Computed values

Compound  Symmetry  System  Method  Remark  Result  experiment
hcp Ge(0001) surface  -  d_slab = 7.5 Å  DFT-LDA  -  surface energy 0.7 J/m2  Ge (Fd-3m): surface energy = 1.06 J/m² ({111} implied)
MgCdSSe  P3m1  -  GGA-PBEsol  -  lattice parameter along the a axis 4.162 Å; lattice parameter c 6.757 Å; ρ 4.058 g cm⁻³; average nearest-neighbor distance ⟨dNN⟩ 2.522 Å; mean interatomic distance between cadmium and its 4 nearest neighbouring atoms 2.584 Å  -
ordered Ga0.5Al0.5As  P3m1  -  WC  -  theoretical E_gap 0.8 eV  -
LaYO3  P-3m1  (11-20) surface, 5.7 Å film  HSE06@PBE  -  theoretical E_gap 3.8 eV  -
ordered Hg0.25Mg0.625Zn0.125S0.5Se0.5  Imm2  -  GGA-PBEsol  -  ρ 4.375 g cm⁻³; average nearest-neighbor distance ⟨dNN⟩ 2.461 Å; lattice parameter along the a axis 8.242 Å; b 8.247 Å; lattice parameter c 11.53 Å; mean interatomic distance between zinc and its 4 nearest neighbouring atoms 2.428 Å  -
HfSnGe2O8  Cm  -  GGA-PBE  -  lattice parameter along the a axis 10.73 Å; b 3.896 Å; lattice parameter c 7.711 Å; ρ 6.295 g cm⁻³; average nearest-neighbor distance ⟨dNN⟩ 1.937 Å; cell angle beta (conventional cell) 111.0 °  -
ordered W0.5Mo0.5SeTe  P-6m2  Se(W) (q = 0), relative to the pure elements, supercell of 24 atoms  rev-vdW-DF2  -  formation enthalpy 2.0 eV  -
IrO4Ti(010) surface  Cmmm  d_slab = 9.8 Å  GGA-PBE  -  surface energy 0.8 J/m2  -
B20 GeMn  -  -  GGA-PBEsol  -  formation energy from the elements -0.2 eV per atom  -
InNTi2 MAX phase  -  Zn(In), 1 in every 8 substituted  PET-MAD-S 1.6 (machine-learned potential)  -  substitution energy E_sub 0.0 eV  -
ilmenite-type GeMgO3(0001) surface  R-3  d_slab = 13.8 Å  HSEsol  -  theoretical E_gap 5.5 eV  bulk GeMgO3 (Pbca): optical gap = 5.68 eV (polycrystal, 295 K, diffuse reflectance)
ordered Na2S0.5Se0.5(101) surface  P4/mmm  d_slab = 15.3 Å  GGA-PBEsol  -  electron affinity 1.8 eV  -
In2GaAlSe6  Cm  sheet, 1 layer  DFT-LDA  -  electron affinity 4.6 eV  -
Mn2CoCuSb2  P-4m2  -  GGA-PBE  -  theoretical E_gap 0.0 eV  -
Si5C3Ge2  C2  (100) surface, 15.3 Å film  HSE06@PBE  -  electron affinity 4.1 eV  -
Cd3PbSn2S6  Pm  -  DFT-LDA  -  electron effective mass 0.47 m0  -
willemite-II Si3N4  I-43d  neutral N vacancy, 28-atom cell, Si-rich  rSCAN  doubtful: it includes the strain energy of another functional's geometry  formation enthalpy 3.9 eV  -
Lu2MgS4  I41/amd  -  SCAN  -  theoretical largest energy gap near the Fermi level 2.398 eV; theoretical energy separation between the highest filled and lowest empty states 2.398 eV  -
eta2-AlCu(100) surface  -  d_slab = 15.9 Å  EAM (force field)  -  surface energy 1.6 J/m2  -
rhombohedral GeSe(11-20) surface  R3m  d_slab = 3.9 Å  HSE06@PBE  -  electron affinity 3.6 eV  GeSe (Pnma): electron affinity = 4.27 eV (ionisation energy less the band gap)
Pb2SSe  P4/nmm  (100) surface, 8.5 Å film  GGA-PBEsol  -  surface energy 0.3 J/m2  -
hcp Cu  P63/mmc  (0001) surface, 12.5 Å film  GGA-PBEsol  -  work function Φ 5.0 eV  Cu (phase not stated): work function = 4.65 eV (clean surface in vacuum)
Sc4InN5  I4/m  Ti substituting for Sc, 1 in 12  PET-OMat-S (machine-learned potential)  -  substitution energy E_sub 0.7 eV  -
KLaO3Pd(100) surface  C2/m  d_slab = 6.5 Å  GGA-PBE  -  surface energy 0.5 J/m2  -